First-principles data

AlFeMnSn (I-4m2)
functional: r²SCAN
computed VBM–CBM gap: 0.00 eV

Ba2NiO6Ta (R-3m)
functional: r2SCAN+U
remark: the magnetic order is undecided
net magnetization: 0.10 μB/atom

LiO2 (P21212), no spin
functional: r2SCAN+rVV10
shear elastic modulus: 46.7 GPa
modulus of elasticity: 114 GPa

F4Sn (I4/mmm)
functional: GGA-PBE
mass density: 4.24 g cm⁻³
E_hull (compound itself excluded from the hull): -423 meV/atom
cohesive energy of the solid: 3.92 eV atom⁻¹
measured: density = 4.78 g/cm³ (292 K), cohesive energy = 3.69 eV per atom (heats of formation)

BiNbO4 (Cmc21)
functional: r²SCAN
net magnetization: 0.00 μB/atom

F6FeSc (Fm-3m)
functional: HSE
mean atomic volume: 15.3 Å3/atom

mixed-valence perovskite AuBr3Cs, compare: elements
functional: GGA-PBE
volume per atom (PBE): 37.21 Å3/atom
formation energy (DFT-PBE): -0.915 eV atom⁻¹

AuCO3Rb (Pmma)
functional: HSE06+D3
E_f: -1.27 eV atom⁻¹

Cs4F6Sn (Imm2)
functional: r2SCAN+rVV10
computed VBM–CBM gap: 3.56 eV

BiCuO2 (P21/m)
functional: GGA-PBE
net magnetization: 0.00 μB/atom

Ba4Nb2O12W (R3m)
functional: r²SCAN
shear elastic modulus: 62 GPa
modulus of elasticity: 158 GPa

CoFe2Se4 (I-4)
functional: r2SCAN+rVV10
net magnetization: 0.43 μB/atom

Cu2NaSe4V (Ama2)
functional: r2SCAN+rVV10
computed VBM–CBM gap: 0.87 eV

BeF2 (Fd-3m)
functional: r2SCAN+rVV10
E_f: -3.48 eV atom⁻¹
measured: formation enthalpy = -242 kcal/mol (β-cristobalite type, 298 K)

AlBeF5 (I-4)
functional: r²SCAN
E_f: -3.69 eV atom⁻¹

Cl5CoW (C2/m)
functional: r2SCAN+U
computed direct gap Eg^dir: 2.24 eV

Ra2CrWO6 (Cmc21)
functional: r2SCAN+U+rVV10
maximum atomic magnetic moment μ_max: 2.35 Bohr magnetons
magnetization: 0.00 T
energy by which FM order is favored over the best competing order: -8 meV per magnetic atom

V2MoB6 (R-3m)
functional: GGA-PBE
mean atomic volume: 8.3 Å3/atom

Al2Pt3 (C2/m)
functional: GGA-PBE
shear elastic modulus: 65.2 GPa
modulus of elasticity: 176 GPa

CH4O2Se (P-1)
functional: r2SCAN+D4
E_f: -0.47 eV atom⁻¹

ReTcZr (R3m)
functional: r²SCAN
mass density: 12.09 g cm⁻³
cohesive energy of the solid: 6.85 eV atom⁻¹
DOS(EF): 1.14 per eV per atom

MoO6Sr2Zn (I4/m)
functional: r²SCAN
mean atomic volume: 12.4 Å3/atom
measured: volume = 12.46 Å³/atom (diffraction)

Au3Ho (I4/mmm)
functional: GGA-PBE
shear elastic modulus: 23.6 GPa
modulus of elasticity: 66 GPa

Cr3MnO6 (Ibca)
functional: r²SCAN
mass density: 5.07 g cm⁻³
E_hull (compound itself excluded from the hull): 49 meV/atom
cohesive energy of the solid: 5.38 eV atom⁻¹